Compound; Space group; Functional; Remark; Result; observed
Mo2Te3Se; P3m1; HSE06 hybrid DFT; -; "calculated least direct gap 1.13 eV; calculated band gap with spin-orbit coupling 0.94 eV"; -
AlYSr2O5; P42/mnm; r2SCAN meta-GGA; -; calculated least direct gap 4.18 eV; -
MoPO4; Cmcm; HSE06 hybrid DFT; -; calculated least direct gap 3.31 eV; -
CdAg2GeO4; I-4; r2SCAN meta-GGA; -; calculated least direct gap 0.29 eV; -
LiLuN4O12; P1; HSE06 hybrid DFT; -; "calculated least direct gap 5.83 eV; density 1.79 g/cm³; energy above competing phases 5 meV/atom"; -
WPdCa2O6; P21/c; HSE06 hybrid DFT; -; calculated least direct gap 2.54 eV; -
SnTi2O5; C2/c; r2SCAN+rVV10; -; calculated least direct gap 1.95 eV; -
ThO2; Fm-3m; r2SCAN meta-GGA; -; calculated least direct gap 4.99 eV; band gap 5.4 eV (fluorite (cubic), single crystal, spectroscopic ellipsometry)
AgLi2F6; P21/c; HSE06 hybrid DFT; -; calculated least direct gap 2.23 eV; -
Fe2SiO5; I41/amd; HSE06 hybrid DFT; -; calculated least direct gap 2.55 eV; -
GaAuSiO5; Pmma; r2SCAN meta-GGA; -; calculated least direct gap 1.93 eV; -
Li3Mn4CuP4; P-42m; HSE06 hybrid DFT; -; calculated least direct gap 1.19 eV; -
ZnBiLaO4; P-421m; r2SCAN+rVV10; -; calculated least direct gap 1.03 eV; -
CuY3O5; P63/mmc; r2SCAN meta-GGA; -; calculated least direct gap 0.30 eV; -
ZnO; Pa-3; HSE06 hybrid DFT; -; calculated least direct gap 1.87 eV; ZnO (P63mc): band gap 3.2 eV (bulk)
Tm2S3; Pnma; r2SCAN meta-GGA; 4f levels left out; calculated least direct gap 0.96 eV; -